PtSr₂Ba₃ (space group Immm), (010)-oriented surface, 12.3 Å film by DFT-HSE06 -> mean density of states in a window of roughly ±0.2 eV centred on EF 0.852 states/eV per atom
Na6AsPS8 (space group Pm) by r²SCANh (remark: doubtful: it includes the strain energy of another functional's geometry) -> mixing enthalpy with respect to Pmn21 Na₃AsS₄ and Pmn21 Na₃PS₄ 0.107 meV per atom
In3Ga2Al3P8 (space group Pm) by DD-r²SCANH -> calculated maximum gap around the Fermi energy 2.197 eV, calculated energy gap between occupied and unoccupied states 2.197 eV
WTe₂ (space group P6̄m2), 2D sheet, 3 layers by rVV10 (remark: doubtful) -> hole effective mass (harmonic mean over directions) 0.428 m₀
Al2Sn2Si2O11 (space group P-1) by HSE06+D3(BJ) -> calculated bandgap energy 3.68 eV
ZnSc₂N (space group Cmcm), (001)-oriented surface, 8.8 Å film by DFT-HSE06 -> calculated bandgap energy 0.00 eV
Nb₂HfSi₂ (space group P4/mbm), (100)-oriented surface, 3.4 Å film by MS0 -> WF 4.04 eV
IrTi (space group Cmcm), (010)-oriented surface, 12.2 Å film by DFT-HSE06 -> mean density of states in a window of roughly ±0.4 eV centred on EF 0.589 states/eV per atom
Cu₃PS₄ (space group Pmn2₁), tellurium replacing sulfur (site 1 of 3), 1 in 16 by r²SCAN+D3(BJ)-ATM -> ΔE_sub 1.42 eV
Zn₆Zr₅Y (space group Immm), (001)-oriented surface, 21.2 Å film by r²SCAN+SOC -> WF 4.14 eV
Rh₂ZrHf₃ (space group P4mm), niobium replacing zirconium, 1 in 4 by rMS-RPBEl (remark: doubtful: it includes the strain energy of another functional's geometry) -> ΔE_sub 0.39 eV
Mo₃CsTe₃ (space group P6₃/m) by revTPSS (remark: doubtful: it includes the strain energy of another functional's geometry) -> ΔEf -0.54 eV per atom
orthorhombic CuSrO₂, zirconium replacing copper, 1 in 8 by BEEF-vdW -> mean density of states in a window of roughly ±0.4 eV centred on EF 0.295 states/eV per atom
Mo₃NbS₇Se (space group Pm) by r²SCAN+D3(BJ) (remark: doubtful) -> mean density of states in a window of roughly ±0.4 eV centred on EF 0.254 states/eV per atom
Co (space group Fm-3m), (110) surface, 11.0 Å film by DFT-PBEsol -> net magnetization 1.66 μB per atom
AlRuBa₂O₆ (space group Fm3̄m) by DFT-r2SCAN (remark: not the ground state) -> volume per atom 12.3 Å³/atom
Fe₄ZrSi₂ (space group P4₂/mnm) by DFT-r2SCAN (remark: doubtful) -> volume per atom 13.3 Å³/atom
NbZr₂LaO₈ (space group C2), neutral zirconium vacancy defect (4-fold site), 24-atom cell by TM -> total spin moment per cell 4 μ_B, maximum local spin moment 0.546 μ_B
Sn₂Zn₂CaSr (space group P3m1), barium replacing strontium, 1 in 4 by DFT-HSE06 (remark: doubtful: it relaxed to a cell whose proportions differ from the given one's by over 8%) -> mean density of states in a window of roughly ±0.4 eV centred on EF 0.138 states/eV per atom
B2 ScIr (space group Pm-3m) by DFT-r2SCAN -> lattice constant a 3.212 Å [observed: a = 3.206 Å]
Al₃NiIr₂Y₃ (space group P31m), neutral yttrium vacancy defect, 27-atom cell, from the pure elements by DFT-r2SCAN -> defect formation enthalpy ΔHf 3.86 eV
TiZr₂N (space group Immm) by r²SCAN+SOC -> mean density of states in a window of roughly ±0.4 eV centred on EF 0.680 states/eV per atom
ZnCd₄Te₅ (space group Cm) by DFT-HSE06 -> calculated Eg^dir 1.575 eV [observed: ZnCd4Te5 (alloy, F-43m): band gap = 1.57 eV (300 K, optical transmission cut-on)]
tetragonal CdAg₂I₄ (space group I4̄2m), (101)-oriented surface, 11.3 Å film by DFT-HSE06 -> E_vac − E_CBM 3.47 eV
SnPb₄SeTe₄ (space group R3̄m) by optB88-vdW (remark: doubtful) -> hole effective mass (harmonic mean over directions) 0.112 m₀
HgAg₂GeS₃Te (space group Cm) by mBEEF -> average electron effective mass 0.10 m₀
Hf3ZrS6Se2 (space group P3m1), neutral Zr-on-Hf antisite (site 3 of 3), 36-atom cell, from the pure elements by rVV10 -> defect formation enthalpy ΔHf -0.03 eV
Ti4Co7Ge6 (space group Im-3m), Li substituting for Ti, 1 in 8 by r²SCAN+SOC (remark: doubtful: it includes the strain energy of another functional's geometry) -> ΔE_sub 1.04 eV
Al₂Ga₅P₃As₄ (space group P1), tin replacing aluminum (next to 4 As), 1 in 4 by DFT-r2SCAN -> lattice constant a 3.995 Å, b 6.853 Å, unit-cell parameter c 11.93 Å, average nearest-neighbor distance at the 4-coordinate dopant site 2.635 Å, per-atom volume change ΔV/V0 2.397 %
SnGe14C (space group P3m1), neutral C vacancy, 64-atom cell, from the pure elements by DFT-HSE06 (remark: doubtful: it includes the strain energy of another functional's geometry) -> defect formation enthalpy ΔHf -2.73 eV
RbTiSe2 (space group C2/c) by SevenNet-0 (machine-learned potential) -> ΔEf -1.30 eV per atom
VAgBaTe₃ (space group P2₁/m), (001)-oriented surface, 9.5 Å film by MS1 -> IP 4.83 eV